Simulation summary

Compound	Symmetry	System	Method	Remark	Result	measured
CsNa2SbSe4	I-42m	+0.8% uniaxial strain along [100]	r2SCAN	-	cell volume per atom 33.9 Å³ per atom	-
LiVBr<sub>4</sub>	P2/m	spins 120° spiral	r2SCAN+rVV10	-	largest local spin magnetic moment μ<sub>spin</sub> 1.805 μ_B; relative energy (FM start = 0) -2.421 meV per V atom	-
NbPt2Co	P4/mmm	-	HSE06	-	cell volume per atom 14.2 Å³ per atom	-
RuPt	P4/mmm	+1.12% shear strain between [001] and [100]	PBEsol	without LO-TO splitting	top zone-centre optical mode 214 cm-1	-
LaY<sub>5</sub>Bi<sub>6</sub>	C2/m	-2.4% uniaxial strain along [100], other dimensions held	PBEsol	-	electronic density of states near the Fermi level (within about 0.4 eV) 0.181 states/eV per atom; E<sub>strain</sub> 5.822 meV per atom; axial stress under uniaxial loading (tensile positive) -2.517 GPa	-
Sr<sub>2</sub>HfZrP<sub>4</sub>	Imma	-	PBEsol	-	energy relative to the P2/m ordering with 46% unlike pairs 139.5 meV per atom	-
ZrNi<sub>2</sub>Sn	P6<sub>3</sub>/mmc	-	PBEsol	-	formation energy -0.58 eV atom⁻¹	-
Tl2Se	P-3m1	-	optPBE-vdW	-	Voigt–Reuss–Hill shear modulus 7.75 GPa; modulus of elasticity (Hill average) 19.98 GPa; c<sub>11</sub> 32.91 GPa; c<sub>12</sub> 11.21 GPa; c<sub>13</sub> 12.73 GPa; c<sub>33</sub> 14.87 GPa	-
Sc<sub>5</sub>SiSeS<sub>3</sub>	Cm	-3.6% biaxial strain in the (010) plane	r2SCAN	doubtful	E<sub>strain</sub> 40.72 meV per atom	-
MgZnSe<sub>2</sub>	P-6m2	+3% uniaxial strain along [0001]	PBEsol	without LO-TO splitting	top zone-centre optical mode 332 cm-1	-
B-Ta<sub>2</sub>O<sub>5</sub>	-	+1.5% uniaxial strain along [100]	MACE-MPA-0 (machine-learned potential)	-	cell volume per atom 12.4 Å³ per atom	unstrained Ta2O5 (Pmmm): volume 12.73 Å³/atom (diffraction)
TaNbInB	P-3m1	-	MACE-MPA-0 (machine-learned potential)	-	formation energy -0.34 eV atom⁻¹	-
Ba<sub>2</sub>ZrS<sub>2</sub>Te<sub>2</sub>	I4/mmm	+3% uniaxial strain along [001]	mBEEF	-	cell volume per atom 33.1 Å³ per atom	-
Na3GaI4	I4/mmm	-	PET-OMat-S (machine-learned potential)	-	bulk modulus 16 GPa	-
ZrTi<sub>3</sub>N<sub>2</sub>	Imma	-	PBEsol	-	density ρ 5.607 g/cm3; ⟨d<sub>NN</sub>⟩ 2.092 Å; lattice constant a 6.147 Å; lattice constant b 6.946 Å; lattice parameter c 7.291 Å; average nearest-neighbor distance at the 3-coordinate Zr site 2.188 Å	-
Ga7P5Sb2	R3m	+1.5% biaxial strain in the (10-10) plane	PBEsol	-	cell volume per atom 22.8 Å³ per atom	-